Formula, Space group, Method, E_f [eV/atom], lab value
SrCuSb, "P-6m2, #187", r2SCAN, -0.80, -
6R-CaGe₂, -, rev-vdW-DF2, -0.54, -
Eu3MgSi2O8, P21/c, r2SCAN, -3.20, -
RbKCoH₅, "Imma, #74", r2SCAN, -0.19, -
V₃Al₂, "I4/mmm, #139", r2SCAN, -0.23, "V0.6Al0.4 (alloy, Im-3m): formation enthalpy = -16 kJ/mol"
Si₂Se₃Cl₂, "Amm2, #38", rev-vdW-DF2, -0.72, -
La₃Si₃F₂, "Amm2, #38", r²SCAN+rVV10, -2.03, -
cotunnite-type CaCl₂, "Pnma, #62", HSE06, -2.50, "CaCl2 (Pnnm): formation enthalpy = -795.1 kJ/mol, or -2.747 eV/atom (298 K, Kubaschewski thermochemical tables)"